DFT results

Crystal & Symmetry & Theory & Remark & Result & experimental value \\
\hline
zinc-blende lithium fluoride & - & r²SCAN+U & - & E$_{form}$ -3.14 eV per atom & LiF (Fm-3m): formation enthalpy = -616 kJ/mol (298.15 K) \\
LiCa$_{2}$Ge$_{2}$ & P4/mbm & r2SCAN & - & mass per unit volume 3.19 g cm⁻³; E$_{hull}$ (compound itself excluded from the hull) 54 meV per atom; energy of cohesion 3.30 eV per atom; density of states at the Fermi level 0.25 per eV per atom & - \\
caesium tetrafluoroaluminate & C2/c & r2SCAN & - & E$_{form}$ -3.63 eV per atom & - \\
LuIr2Ga & Cmcm & r2SCAN & - & E$_{form}$ -0.69 eV per atom & - \\
NaFePO4 & Cmcm & PBE & - & mean atomic volume 11.5 Å³/atom & NaFePO4 (Pnma): volume = 11.43 Å³/atom (296 K, diffraction) \\
CdGa$_{2}$GeAs$_{4}$ & I$\bar{4}$2m & HSE06 & - & calculated direct band gap 0.91 eV & - \\
Rb$_{2}$LiFe$_{2}$S$_{4}$ & C2/m & r2SCAN & - & magnetic moment 0.00 μB per atom & - \\
Na2Zn(CO3)2 & R-3 & r2SCAN & - & modulus of rigidity (G) 37 GPa; E-modulus 96 GPa & - \\
RhIrB & Pnma & r2SCAN & - & magnetic moment 0.10 μB per atom & - \\
ZnPt(CN)$_{3}$ & P2$_{1}$/m & r2SCAN & - & mass per unit volume 4.12 g cm⁻³; energy of cohesion 5.28 eV per atom & - \\
LiMgF3 & R-3c & r²SCAN0 & - & E$_{form}$ -3.62 eV per atom & - \\
KSn$_{2}$I$_{5}$ & Ima2 & r²SCAN+rVV10 & - & mean atomic volume 37.9 Å³/atom & - \\
cubic NdRh3B & Pm-3m & r2SCAN & 4f moments left out; the magnetic order is undecided & magnetic moment 0.13 μB per atom & saturation moment per atom = 0.46 μB (polycrystal, magnetization at 2 K in 120 kOe) \\
Ti$_{5}$CuSn$_{3}$ & P6$_{3}$/mcm & r2SCAN & - & E$_{form}$ -0.38 eV per atom & - \\
RbRhS$_{2}$ & R$\bar{3}$m & PBE & - & E$_{form}$ -0.73 eV per atom & - \\
AgHgTeI & Pmma & HSE06+D3 & - & E$_{form}$ -0.22 eV per atom & - \\
PtAlO$_{2}$ & R$\bar{3}$m & PBE & - & mass per unit volume 9.88 g cm⁻³; E$_{hull}$ (compound itself excluded from the hull) 16 meV per atom; energy of cohesion 5.75 eV per atom; density of states at the Fermi level 0.15 per eV per atom & - \\
B2 YIn & Pm-3m & r2SCAN & - & modulus of rigidity (G) 23 GPa; E-modulus 61 GPa & - \\
CuFeVO$_{5}$ & P$\bar{1}$ & r2SCAN & - & max. atomic moment 3.78 μB; saturation magnetic polarisation J$_{s}$ 0.00 T; ferromagnetic stabilization energy relative to the lowest competing magnetic order -195 meV per magnetic atom & - \\
Cd$_{2}$SiTe$_{4}$ & I$\bar{4}$ & HSEsol & - & mean atomic volume 31.6 Å³/atom & - \\
RbPS$_{3}$ & P2$_{1}$2$_{1}$2$_{1}$ & HSEsol & - & calculated electronic band gap 4.08 eV & - \\
MnNbV$_{2}$O$_{6}$ & R3 & r²SCAN+rVV10 & - & max. atomic moment 3.95 μB; saturation magnetic polarisation J$_{s}$ 0.00 T & - \\
PbBiOSF & Pnma & r²SCAN+rVV10 & - & magnetic moment 0.00 μB per atom & - \\
TiFe & Cmmm & r2SCAN & - & E$_{form}$ -0.18 eV per atom & TiFe (Pm-3m): formation enthalpy = -45 kJ/mol, or -0.2332 eV/atom (298 K, solution calorimetry in liquid Al) \\